Task: estimate the r²SCAN+U result for FeCuBi2O6 in P21/c.
Answer: density ρ 8.97 g/cm³ and energy above the convex hull of competing phases 51 meV/atom

Task: estimate the r²SCAN+U result for columbite-(Mn) (Nb2MnO6) (remark: without LO-TO splitting).
Answer: highest phonon wavenumber at q = 0 (without LO–TO splitting) 863 cm⁻¹

Task: estimate the Meep, on r²SCAN with the gap of HSE06 result for Pb2ZrTiO6 in R3.
Answer: flat-lens zone efficiency η under 532 nm illumination 59 %

Task: estimate the r²SCAN+rVV10 result for the (110) surface of WCl4 in C2/m.
Answer: γ_surf 0.28 J m-2

Q: What does DFT (r2SCAN) give for Ga3SiO6 in R-3?
A: The enthalpy of formation is -1.97 eV per atom.

Task: estimate the r²SCAN+rVV10 result for a (0 1 0)-oriented Ti3O3N2 surface in Cmcm.
Answer: γ_surf 1.17 J m-2

Q: What does r²SCAN+U give for V6Fe4Mg3O24 in P-1?
A: The K0 is 97 GPa.

Q: What does r²SCAN+rVV10 give for PbSc3N in Pm-3m (no spin)?
A: The enthalpy of formation is -1.23 eV per atom.

Task: estimate the perturbation theory (r²SCAN) result for Sr5As3Cl in P63/mcm.
Answer: electronic dielectric constant supplied to AMSET 7.7

Q: What does r²SCAN+U give for TbCrO4 in I41/amd (remark: 4f moments left out)?
A: The maximum magnetic moment on an individual atom is 0.80 μB, the magnetization is 0.15 T and the energy of the lowest non-ferromagnetic order relative to the ferromagnetic state is 5 meV per magnetic atom.
In experiments on TbCrO4 (I41/a), the ordered moment is 8.97 μB (for Tb, at 2 K, by neutron diffraction, on a powder).

Q: What does DFT (r2SCAN) give for ordered In0.5Al0.5Se in I4/mcm?
A: The mean atomic volume is 25.7 Å^3/atom.

Q: What does r²SCANh, of the electrons alone, at long wavelengths give for BaCa3Ti4O12 in P4/mmm?
A: The birefringence is 0.004 and the refraction index is 2.293.